First-principles data

## tetragonal BeCu2PbTe4 (beryllium copper lead telluride) (I-4, No. 82)
rSCAN results
theoretical band gap: 0.0 eV

## orthorhombic In5NP3As (Imm2, No. 44), under uniaxial strain of -2% in the [100] direction
HISS+SOC results
theoretical band gap: 0.8 eV

## AgAl7 (P2/m)
WC results
theoretical band gap: 0.0 eV

## trigonal SrAl2C2 (strontium aluminum carbide) (P-3m1, No. 164)
WC results
theoretical band gap: 0.4 eV

## Sr3Hf2TiPt6 (Cmmm)
OFR2 results
theoretical band gap: 0.0 eV

## orthorhombic RbAuS (rubidium gold sulfide) (Cmcm, No. 63), using the CsAuS cell parameters
DFT (LDA) results
theoretical band gap: 1.7 eV

## trigonal Hf2Ti4CN5 (P3m1, No. 156)
HISS+SOC results
theoretical band gap: 0.0 eV

## orthorhombic YCoSi2 (yttrium cobalt silicide) (Cmcm, No. 63)
rVV10 results
theoretical band gap: 0.0 eV

## ZnGaNO (Pca21)
DFT-r2SCAN results
theoretical band gap: 1.7 eV

## monoclinic CdSnBiSb (cadmium tin bismuth antimonide) (Cm, No. 8)
r2SCAN+SOC results
theoretical band gap: 0.0 eV

## trigonal NiWTe (nickel tungsten telluride) (P3m1, No. 156)
DFT (LDA) results
theoretical band gap: 0.0 eV

## monoclinic SrNb2O6 (strontium niobium oxide) (C2/m, No. 12)
LDA (VWN) results
theoretical band gap: 3.7 eV
lab value: SrNb2O6 (P21/c): band gap 4.18 eV (powder, UV-vis diffuse reflectance absorption edge)

## orthorhombic intermetallic MnFe2 (Cmcm, No. 63)
DFT-HSE06 results
theoretical band gap: 0.0 eV

## monoclinic ordered MoSSe0.5Te0.5 (Cm, No. 8), (100) plane strained biaxially by +1%
HSE06+D3(BJ) results
theoretical band gap: 0.9 eV

## rhombohedral ordered Ga0.5Al0.5N (R-3m, No. 166), under uniaxial strain of +0.75% in the [0001] direction
DFT-HSE06 results
theoretical band gap: 3.3 eV

## L12 TaCo3, (111) plane strained biaxially by +0.8%
DFT-r2SCAN results
theoretical band gap: 0.0 eV

## Au2Cu3 (I4/mmm), at 12 GPa
DFT-HSE06 results
theoretical band gap: 0.0 eV

## orthorhombic intermetallic La3Zn2 (Immm, No. 71)
DFT-PBEsol results
theoretical band gap: 0.0 eV

## rhombohedral SrIrGe2 (strontium iridium germanide) (R-3m, No. 166)
HISS+SOC results
theoretical band gap: 0.0 eV

## triclinic ordered Cs1.5Rb0.5PdTe1.5Se0.5 (P1, No. 1)
DFT-HSE06 results
theoretical band gap: 1.4 eV

## trigonal PbMgSnS3 (lead magnesium tin sulfide) (P3m1, No. 156)
DFT-PBEsol results
remark: doubtful: the gap is so narrow that the bands may be crossed or inverted
theoretical band gap: 0.0 eV

## cubic SrLaAgGe (strontium lanthanum silver germanide) (F-43m, No. 216)
WC results
theoretical band gap: 0.0 eV

## zinc-blende Si0.5Ge0.5
HSEsol results
theoretical band gap: 1.0 eV
lab value: Si0.5Ge0.5 (alloy, amorphous): optical gap 1.45 eV (film, hydrogenated a-Si,Ge:H, about 50 at.% Ge, glow discharge, Tauc plot)

## Fe4GaZn (P-1)
DFT-HSE06 results
theoretical band gap: 0.0 eV